Calculated properties

Q: What does r²SCAN+D4 give for alpha-PtO2 (space group P63mc)?
A: The calculated energy band gap is 1.73 eV.
In experiments on PtO2 (P-3m1), the band gap is 1.3 eV (film, optical).

Q: What does r²SCAN+rVV10 give for KNaThP2 (space group P-3m1)?
A: The calculated energy band gap is 0.61 eV.

Q: What does hybrid DFT (HSE06) give for SrBe3O4 (space group P-62c)?
A: The calculated energy band gap is 5.72 eV.

Q: What does r²SCAN+rVV10 give for LaSbSe (space group P4/nmm)?
A: The calculated energy band gap is 0.00 eV.

Task: estimate the hybrid DFT (HSE06) result for K4UO5 (space group P-1).
Answer: calculated energy band gap 4.05 eV

Q: What does hybrid DFT (HSE06) give for Ca2Cd2ZnO5 (space group R-3m)?
A: The calculated energy band gap is 2.73 eV.

Q: What does r²SCAN+rVV10 give for LaMgSnSb (space group P4/nmm)?
A: The calculated energy band gap is 0.00 eV.

Task: estimate the r²SCAN+rVV10 result for alpha-ThSi2.
Answer: calculated energy band gap 0.00 eV
In experiments on ThSi2 (I41/amd), the band gap is 0 eV (ThSi2 type (tI12), a metal, no gap).

Task: estimate the hybrid DFT (HSE06) result for ScGeO2N (space group P63/mmc).
Answer: calculated energy band gap 3.30 eV

Q: What does hybrid DFT (HSE06) give for LiReO2F4 (space group P-421m)?
A: The calculated energy band gap is 4.98 eV.

Task: estimate the GW (G0W0 from r²SCAN) result for NaYTiO4 (space group P-421m).
Answer: calculated energy band gap 4.99 eV

Task: estimate the r²SCAN+rVV10 result for CuAu-ordered Ga0.5Al0.5As.
Answer: calculated energy band gap 1.47 eV

Q: What does r²SCAN+rVV10 give for BaSr2Pt3 (space group Cmcm)?
A: The calculated energy band gap is 0.00 eV.

Task: estimate the DFT (r2SCAN) result for K3Bi4Te8 (space group R-3m).
Answer: calculated energy band gap 0.00 eV

Task: estimate the DFT (LDA) result for Pr2FeAl4Si2 (space group I4/mmm) (remark: 4f levels left out).
Answer: calculated energy band gap 0.00 eV

Task: estimate the DFT (r2SCAN) result for ZnBeAlF7 (space group P21/m).
Answer: calculated energy band gap 6.38 eV

Q: What does DFT (r2SCAN) give for K2Cu9S6 (space group Cm)?
A: The calculated energy band gap is 0.00 eV.

Task: estimate the hybrid DFT (HSE06) result for wurtzite LaN.
Answer: calculated energy band gap 2.17 eV

Q: What does evGW0 give for Mg3O2(OH)2 (space group R-3m)?
A: The calculated energy band gap is 8.04 eV.

Q: What does hybrid DFT (HSE06) give for RaHfS3 (space group Pm-3m)?
A: The calculated energy band gap is 1.53 eV.

Task: estimate the hybrid DFT (HSE06) result for BaPbTi2O6 (space group I4mm).
Answer: calculated energy band gap 3.26 eV

Task: estimate the hybrid DFT (HSE06) result for LuSeF (space group Pmmn).
Answer: calculated energy band gap 2.83 eV

Q: What does hybrid DFT (HSE06) give for BaInGaO4 (space group Pnma)?
A: The calculated energy band gap is 3.67 eV.

Task: estimate the DFT (r2SCAN) result for Sr2CuO2Br (space group R-3m).
Answer: calculated energy band gap 2.85 eV